Within HSEsol, monoclinic ordered AgIn$_{0.9375}$Ga$_{0.0625}$SeS (C2) is found to have a crystal density of 5.44 g/cc and an E$_{compound}$ − E$_{competing}$ phases of 6 meV/atom.
Within HSE06 hybrid DFT, rhombohedral Sr$_3$Al$_2$O$_6$ (tristrontium aluminate) (R-3m) is found to have a volume per atom of 15 Å^3/atom.
Within HSE06 hybrid DFT, hexagonal ZIS (P-3m1) is found to have a computed direct band gap of 1.04 eV. When ZnIn2S4 (P63mc) is measured, the band gap is 2.46 eV (powder, diffuse reflectance).
Within r2SCAN+rVV10, tetragonal NbCu$_3$Te$_4$ (I-42m) is found to have a magnetic moment of 0.0 μB/atom.
monoclinic MnBa$_{15}$O$_4$F$_{24}$ (Cm) was studied in PBE0 (remark: the magnetic order is undecided), where its magnetic moment equals 0.1 μB/atom.
Within r2SCAN meta-GGA, monoclinic Lu$_{11}$Y$_{12}$PdO$_{48}$ (Cm) is found to have a shear modulus G of 68 GPa and a Young modulus of 180 GPa.
Within optB86b-vdW, rhombohedral BiAsTeSe$_2$ (R3m) is found to have a volume per atom of 28 Å^3/atom.
An isolated F solute atom in orthorhombic NbTi$_2$C$_3$ (Pnma) was studied in r2SCAN meta-GGA, where its E$_{sol}$(F_C) equals -4.28 eV, its E$_{sol}$(F_C) at the solubility limit equals 0.16 eV and its change in supercell volume on replacing one carbon atom with fluorine equals 3.7 Å^3.
CuPdS2 (C2/m) was studied in r2SCAN meta-GGA, where its E$_{form}$ equals -0.3 eV per atom.
Within r2SCAN meta-GGA, SrCoO3 (C2/m) is found to have a crystal density of 5.64 g/cc, an E$_{compound}$ − E$_{competing}$ phases of 26 meV/atom and a cohesive energy of the solid of 5.02 eV per atom. Measurements on SrCoO3 (perovskite, Pm-3m) find a density of 5.605 g/cm³ (from unit-cell volume).
Within r2SCAN meta-GGA, tetragonal Ni$_4$Fe$_3$(001) surface (I4/mmm) is found to have a surface energy σ of 2.3 J m⁻².
Ir on the Zr site in alpha-zirconium tungstate was studied in the study of a defect (r2SCAN, against HSE06's band edges), where its E$_f$(defect) at E$_F$ = (E$_V$ + E$_C$)/2 for the most favorable chemical potentials equals 1.73 eV.
pyrochlore terbium titanate was studied in HSE06 hybrid DFT, where its E$_{form}$ equals -3.5 eV per atom.
Within r2SCAN meta-GGA, triclinic TcPd$_{15}$Se$_{32}$ (P-1) is found to have a shear modulus G of 28 GPa and a Young modulus of 73 GPa.
monoclinic Sn$_8$PoC$_8$N$_8$S$_7$F$_8$ (Cm) was studied in r2SCAN+rVV10, where its crystal density equals 3.61 g/cc, its E$_{compound}$ − E$_{competing}$ phases equals 272 meV/atom and its cohesive energy of the solid equals 4.59 eV per atom.
TiGa31Sb24As8 (P1) was studied in r2SCAN+rVV10, where its volume per atom equals 27 Å^3/atom.
orthorhombic Bi$_3$SrBa (Pnna) was studied in r2SCAN+rVV10, where its crystal density equals 7.70 g/cc, its E$_{compound}$ − E$_{competing}$ phases equals 7 meV/atom, its cohesive energy of the solid equals 3.26 eV per atom and its D(E$_F$) equals 0.27 per eV per atom.
Within r2SCAN meta-GGA, orthorhombic Ga$_2$Ta$_3$Hf (Fmm2) is found to have a B$_0$ of 183 GPa.
Within r2SCAN meta-GGA, monoclinic GaBiCa$_2$O$_6$ (P2$_1$/c) (element: O) is found to have an E$_f$(V_O) at the surface of -0.10 eV.
tetragonal Rh$_5$VMg$_2$B$_2$(110) surface (P4/mbm) was studied in r2SCAN+rVV10, where its surface energy σ equals 2.5 J m⁻².
Zn2SnSiP4 (I-4) was studied in r2SCAN+rVV10, where its magnetic moment equals 0.0 μB/atom.
Within r2SCAN meta-GGA, tetragonal Pt$_4$Mn(231) surface (I4/m) is found to have a surface energy σ of 1.8 J m⁻².
Within r2SCAN meta-GGA, hexagonal Cd$_2$Ag$_3$Ba(11-21) surface (P6/mmm) is found to have a surface energy σ of 0.7 J m⁻².
tetragonal Cu$_{15}$FeLa$_{16}$Sb$_{32}$ (I-42m) was studied in r2SCAN+rVV10, where its E$_{form}$ equals -0.8 eV per atom.
orthorhombic Zn$_2$PtSc(100) surface (Pmmn) was studied in r2SCAN meta-GGA, where its work function equals 4.3 eV.
Within r2SCAN+U, V25O32 (P1) is found to have an E$_{form}$ of -2.4 eV per atom.
A neutral missing N atom in tetragonal Al$_2$ZnGeN$_4$ (I-42m) (μ_N at the N-rich limit) was studied in r2SCAN meta-GGA, where its energy of formation equals 4.7 eV.
trigonal ZnBi$_7$Ge$_8$Te$_{20}$ (P3m1) was studied in r2SCAN+D4, where its computed electronic band gap equals 0.0 eV.
Within HSE06 hybrid DFT, orthorhombic Ga$_4$Sb$_2$O$_9$ (Pbam) is found to have a computed direct band gap of 4.12 eV.
trigonal Sn$_2$Sb$_2$Te$_4$Se (P-3m1) was studied in HSE06+D3, where its magnetic moment equals 0.0 μB/atom.
The (100) surface of CaPt7(SO4)8 (P-1) was studied in r2SCAN meta-GGA (remark: may be polar), where its surface energy σ equals 0.7 J m⁻².
Within r2SCAN meta-GGA, tetragonal Ga$_2$Ag$_4$Ba(110) surface (I4/mmm) is found to have a surface energy σ of 0.6 J m⁻².